HSE predicts that α-UH₂O₄ (under biaxial strain of +2% in the (100) plane) has a computed direct gap E_g,dir of 4.004 eV and a hole effective mass m_h* harmonically averaged over directions of 1.323 mₑ.
HSE predicts that trigonal HgMg₃Se₃Te (#156) has a computed direct gap E_g,dir of 1.287 eV.
GGA-PBEsol predicts that cubic Rb₂SiH₆ (#225) (under biaxial strain of -2% in the (111) plane) has a computed direct gap E_g,dir of 2.489 eV.
r²SCAN predicts that monoclinic SiGe₅N₈ (#6) ([001]–[010] shear strain: +3.6%) has a computed direct gap E_g,dir of 3.003 eV.
HSE predicts that trigonal In₄Al₂PAs₅ (#156) has a computed direct gap E_g,dir of 1.157 eV and a hole effective mass m_h* harmonically averaged over directions of 0.197 mₑ.
HSE predicts that cubic RhBiSe (#198) (+3% equibiaxial strain in (111), other strain components zero) has a computed direct gap E_g,dir of 0.992 eV and an average in-plane normal stress (+ tensile, − compressive) of 6.922 GPa.
HSE gives monoclinic Sn₄SeS₃ (#6) (under biaxial strain of -3.6% in the (010) plane) a computed direct gap E_g,dir of 1.022 eV. As measured, SnS0.75Se0.25 (alloy, orthorhombic, Pnma) has a smallest direct gap of 1.2 eV (film, UV-Vis transmission).
HSE gives triclinic MgCdHg₂Se₄ (#2) a computed direct gap E_g,dir of 2.101 eV.
HSE predicts that tetragonal AcInOSe₂ (#129) has a computed direct gap E_g,dir of 1.930 eV and a hole effective mass m_h* harmonically averaged over directions of 0.503 mₑ.
GGA-PBEsol gives tetragonal SrZrN₂ (#122) a computed direct gap E_g,dir of 2.394 eV.
HSE gives monoclinic Al₂Hf₂O₇ (#12) a computed direct gap E_g,dir of 5.323 eV.
DD-RSH-CAM predicts that orthorhombic CO₂ (#62) (at a pressure of 1 GPa) has a computed direct gap E_g,dir of 12.27 eV.
GW (G0W0@PBEsol) gives monoclinic La₂Zr₂O₇ (#12) a computed direct gap E_g,dir of 5.681 eV.
HSE06+D3 predicts that trigonal GaScN₂ (#164) has a computed direct gap E_g,dir of 3.194 eV.
HSE gives rhombohedral Ca₄P₂HBr (#166) a computed direct gap E_g,dir of 2.562 eV and a hole effective mass m_h* harmonically averaged over directions of 0.815 mₑ.
GLLB-SC predicts that rhombohedral MgPSe₃ (#148) has a computed direct gap E_g,dir of 3.597 eV.